Simulation summary

crystal	symmetry	system	theory	theoretical lowest direct bandgap [eV]	observed
trigonal YScN2	P3m1	in the unit cell of YAlN2	GW (G0W0@PBE)	3.836	-
calcite-type ZnCO3	-	P = 5 GPa	PBE	4.664	-
wurtzite ZnS	P63mc	-3% equibiaxial strain in (0001)	PBE	2.259	unstrained ZnS (2H, P63mc): band gap 3.91 eV (2 K, gap at Gamma)
trigonal MgGeN2	P3m1	+0.8% equibiaxial strain in (0001)	HSE06	1.350	MgGeN2 (Pna21): band gap 4.28 eV (film, optical transmittance)
wurtzite BAs	P63mc	-	B3LYP	3.552	BAs (zinc blende, F-43m): smallest direct gap 4.12 eV (300 K, spectroscopic ellipsometry)
trigonal SrCd2As2	P-3m1	-	HSE06@PBE	0.914	-
AlBN2	R3m	+0.5% uniaxial strain along [0001]	PBE0@PBE	6.003	-
LiF	-	-	GW (G0W0@PBE)	13.72	band gap 13.6 eV (NaCl structure)
B1 NaBr	-	P = 1 GPa	HSE06	5.441	NaBr (NaCl structure, Fm-3m) at ambient pressure: band gap 7.5 eV
beta-SiC	-	-	PBEsol	4.459	smallest direct gap 6.0 eV (cubic, 300 K)
wurtzite Si0.5Ge0.5	P63mc	-	r2SCAN	0.783	-
tetragonal GeO2	-	+1.5% equibiaxial strain in (001)	HSE06@PBE	3.265	unstrained GeO2 (rutile, P42/mnm): band gap 4.68 eV
NaAsCO	R3m	-	PBE0@PBE	4.516	-
HP3-SiS2	-	-	HSE03	3.901	-
wurtzite BN	-	-2.4% equibiaxial strain in (10-10)	GW (G0W0@PBE)	10.02	BN (hexagonal (h-BN), P63/mmc): smallest direct gap 6.45 eV (film, doped, 300 K, photocurrent excitation spectroscopy)
tetragonal ordered Mg0.5Zn0.5Te	P-4m2	-0.5% equibiaxial strain in (001)	WC	1.521	-
rock-salt CaS	Fm-3m	+1% uniaxial strain along [001]	r²SCAN+rVV10	3.590	unstrained CaS (Fm-3m): smallest direct gap 5.3 eV
hexagonal H2CdO2	-	-1.6% equibiaxial strain in (0001)	r²SCAN0	4.824	-
cubic BaF2	Fm-3m	-	PBEsol+D3(BJ)	7.052	smallest direct gap 11.0 eV (far-UV reflectance)
NaCl-type BaTe	-	uniaxial [001] strain of +0.75%	PBE0@PBE	3.288	-
β-BeO	-	[100]–[001] shear strain: +2.25%	HSE06	9.132	unstrained BeO (P63mc): band gap 10.4 eV
trigonal AlBNP	P3m1	-	HSE06@PBE	2.168	-
tetragonal ordered ZnS0.5Te0.5	P-4m2	-	GW (G0W0@PBE)	1.776	-
tetragonal CaAgTeF	P4/nmm	-	HSE06@PBE	2.308	-
antifluorite Li2Se	-	-	PBE	3.371	-
rhombohedral Al4C3	-	+1% equibiaxial strain in (0001)	HSE06	2.906	-
wurtzite ZnO	P63mc	+1.2% biaxial strain in the (0001) plane	PBE+D3(BJ)	1.016	unstrained ZnO (P63mc): band gap 3.37 eV (300 K)
tetragonal ordered Ga0.5Al0.5N	P4/mmm	uniaxial [001] strain of -2%	r2SCAN	2.785	-
In2PAs	P-4m2	-	RPBE+D3	0.217	-
SrSe	Fm-3m	on the lattice of CaSe	GW (G0W0@PBE)	3.547	unstrained SrSe (phase not stated): smallest direct gap 4.47 eV (2 K, at X)
rhombohedral Ca2PI	R-3m	-2.4% equibiaxial strain in (11-20)	HSE06@PBE	2.603	-
SrMg2Sb2	P-3m1	on the lattice of SrMg2Bi2	GW (G0W0@PBE)	2.028	-